First-principles data

Formula & Space group & System & Theory & Remark & Result & experiment \\
\hline
orthorhombic H2HgO4Sn & Pmc21 & - & r2SCAN & - & lattice parameter a 3.272 Å; lattice parameter b 4.914 Å; unit-cell parameter c 11.03 Å; ρ$_{calc}$ 7.214 g/cc; mean nearest-neighbor separation 1.439 Å; minimum distance from Hg to its nearest neighbors 2.272 Å & - \\
B19 WIr & Pmma & - & r2SCAN & doubtful: it includes the strain energy of another functional's geometry & formation energy per atom -0.3 eV per atom & - \\
trigonal NbWAl$_{10}$ & P312 & - & PBE & doubtful & electronic density of states near the Fermi level (within about 0.4 eV) 0.309 states/eV per atom & - \\
rutile manganese dioxide & - & - & PBEsol & not the ground state & largest local spin magnetic moment μ$_{spin}$ 2.664 μB & ordered moment = 2.34 μB (for Mn) \\
hexagonal NbWSe$_{4}$ & P$\bar{6}$m2 & - & rVV10 & - & bulk modulus B$_{0}$ 49 GPa & - \\
monoclinic TiTa$_{3}$O$_{8}$ & P2/m & - & rVV10 & - & magnetic moment 0.1 μB per atom & - \\
monoclinic MnCoSb$_{4}$ & P2/m & -1% [100] uniaxial strain & PBEsol & - & volume 20 Å^3/atom & - \\
rhombohedral InAlO$_{3}$ & R3m & - & PBE & doubtful & directionally averaged hole effective mass (harmonic mean) 1.540 m_e & - \\